NiPtCo2Si4 (space group Pm) was studied in DFT-PBE, where its volume per atom equals 12.8 A^3/atom. V2Ti2ZrN5 (space group Immm) ((001) plane strained biaxially by +1%) was studied in SevenNet-l3i5 (machine-learned potential), where its volume per atom equals 9.8 A^3/atom. Experiment gives unstrained SiO2 (P3221) a volume of 12.56 Å³/atom (298 K, diffraction). Within DFT (LDA), quartz (silicon(IV) oxide) (space group P3221) ((0001) plane strained biaxially by +1.6%) is found to have a volume per atom of 12.5 A^3/atom. In3GaP4 (space group R3m) was studied in GFN1-xTB (tight binding), where its volume per atom equals 25.3 A^3/atom. As measured, unstrained InSb (F-43m) has a volume of 33.98 Å³/atom (diffraction). indium monoantimonide (InSb) (+2% axial strain in the [110] direction) was studied in DFT-PBE, where its volume per atom equals 36.9 A^3/atom. Ag2P2Te3S3 (space group Cm) was studied in DFT-PBE, where its volume per atom equals 28.7 A^3/atom. VCuGe2O6 (space group C2/c) was studied in PBE+U, where its volume per atom equals 12.0 A^3/atom. Mg2SSe (space group P3m1) (at 2 GPa) was studied in DFT-PBE, where its volume per atom equals 24.0 A^3/atom.